DFT results

Calculations on MgNi6Ga (P4/mmm) with PBEsol yield a shear modulus of elasticity of 81 GPa and a tensile modulus of 210 GPa.
With r2SCAN, we obtain for TiFeSb (F-43m) a magnetic moment per atom of 0.3 μB/atom.
With r²SCAN+rVV10, we obtain for La4AsO2 (P3m1) a formation energy from the elements of -2.2 eV atom⁻¹.
With r2SCAN, we obtain for ScPS4 (P2_1/c) a magnetic moment per atom of 0.0 μB/atom.
With r²SCAN+rVV10, we obtain for Cs2BaMn4P4 (I4/mmm) a shear modulus of elasticity of 26 GPa and a tensile modulus of 62 GPa.
Calculations on VCr2CoAs3 (P21/m) with r²SCAN+rVV10 yield a computed band gap of 0.0 eV.
With r²SCAN+U, we obtain for Mn3SiO8 (C2/c) a shear modulus of elasticity of 163 GPa and a tensile modulus of 402 GPa.
With r²SCAN+rVV10, we obtain for MnAuNbS4 (P2/m) a density of 4.98 g/cm3, an E_hull (compound itself excluded from the hull) of 127 meV per atom, a cohesive energy of 4.53 eV atom⁻¹ and a density of states at the Fermi level of 0.28 per eV per atom.
Calculations on Mn2RhCu3 (P4/mmm) with r2SCAN yield a largest atomic magnetic moment of 3.87 Bohr magnetons, a saturation magnetisation μ_0M_s of 0.04 T, a Fermi-level spin polarization magnitude of 34 % and an energy change from FM to the most stable non-FM ordering of -183.8 meV per magnetic atom.
With r2SCAN, we obtain for Rh4O3 (P-4m2) a volume of 12 A^3/atom.
With rev-vdW-DF2, we obtain for Ge2Te3 (C2/c) a magnetic moment per atom of 0.0 μB/atom.
Calculations on Mo3Ag2Si5 (P4/nmm) with r2SCAN yield a density of 7.46 g/cm3.
Calculations on corundum-type Ga2O3 with AFQMC on the volume (with the RPA's size correction) yield a V0 (AFQMC) of 9.69 A^3/atom, an AFQMC volume correction of 0.5 % and a bulk modulus from auxiliary-field quantum Monte Carlo of 230 GPa. Measurements on Ga2O3 (R-3c) find a bulk modulus of 220 GPa (powder, synchrotron X-ray diffraction in a diamond-anvil cell). Measurements on Ga2O3 (C2/m) find a volume of 10.44 Å³/atom (273 K, diffraction).
With r2SCAN, we obtain for Sr3RhO5 (C2/c) (remark: the magnetic order is undecided) a largest atomic magnetic moment of 0.54 Bohr magnetons, a saturation magnetisation μ_0M_s of 0.09 T, a Fermi-level spin polarization magnitude of 100 % and an energy change from FM to the most stable non-FM ordering of 2 meV per magnetic atom.
Calculations on BaNiC (P2_1/m) with r2SCAN yield a formation energy from the elements of 0.0 eV atom⁻¹.
With r²SCAN+rVV10, we obtain for ordered In0.5Al0.5Se (C2/c) (remark: the crystal is unstable) a reaction energy ΔE_rxn for decomposition releasing Se(s) of 1.58 eV per Se atom.
With r²SCAN+U, we obtain for Cu3NiO6 (C2/m) a largest atomic magnetic moment of 1.03 Bohr magnetons, a saturation magnetisation μ_0M_s of 0.33 T and an energy change from FM to the most stable non-FM ordering of -81 meV per magnetic atom.
Calculations on AuInHfF6 (P-1) with r2SCAN yield a volume of 14 A^3/atom.
Calculations on Cu5InO4 (P2/c) with r²SCAN+rVV10 yield a magnetic moment per atom of 0.0 μB/atom.
Calculations on NiHfS3 (R-3m) with r²SCAN+rVV10 yield a volume of 20 A^3/atom.
Calculations on MnAlSi (Cmcm) (no spin) with r2SCAN yield a volume of 12 A^3/atom.
Calculations on Mg2TiO4 (P-3) with r2SCAN yield a volume of 12 A^3/atom.
Calculations on Cs2Se2O7 (P1) with HSE06 yield a computed band gap of 5.4 eV.
With r²SCAN+DMFT at 600 K with a fixed double counting, paramagnetic, we obtain for Ni4B3 (Pnma) a paramagnetic DMFT band gap of 0.0 eV, a ratio of the DMFT effective mass to the band mass of 1.20, a Sommerfeld parameter γ per f.u. in dynamical mean-field theory (DMFT) of 7.8 mJ/(mol K²), a maximum instantaneous local moment along a single axis (DMFT) of 1.04 Bohr magnetons and a largest long-lived local moment of the paramagnet along a single axis from dynamical mean-field theory of 0.04 Bohr magnetons.
Calculations on AlPS4 (P-42c) with DD-RSH-CAM yield a computed DD-RSH-CAM minimum direct gap minus fundamental gap of 0.40 eV.
Calculations on corundum-type V2O3 (R-3c) with r2SCAN yield a bulk elastic modulus of 201 GPa. Experiment gives it a bulk modulus of 165.79 GPa (α-Al2O3 type (trigonal), single crystal, 273 K, isothermal, Hill average, ultrasonic pulse).
With r²SCAN+U, we obtain for K2Cu3Ni2F15 (R-3m) a volume of 13 A^3/atom.
With r²SCAN+rVV10, we obtain for BiSi2O4 (P2221) a magnetic moment per atom of 0.0 μB/atom.
With r²SCAN+rVV10, we obtain for In2SiSe5 (Pc) a formation energy from the elements of -0.6 eV atom⁻¹.
Calculations on La2Yb2Te5 (Pmc21) with r²SCAN+rVV10 (remark: the magnetic order is undecided) yield a magnetic moment per atom of 0.0 μB/atom.
Calculations on WSe4 (C2/m) (no spin) with r²SCAN+rVV10 yield a volume of 24 A^3/atom.
With r2SCAN, we obtain for Mg3VO4 (R-3m) a volume of 9 A^3/atom.